DFT results

anatase TiO2 in I41/amd was studied in PBE (remark: without LO-TO splitting), where its highest-frequency Γ mode without LO–TO splitting equals 601 1/cm. In experiments on it, the highest zone-centre phonon is 639 cm⁻¹ (anatase, powder, Raman).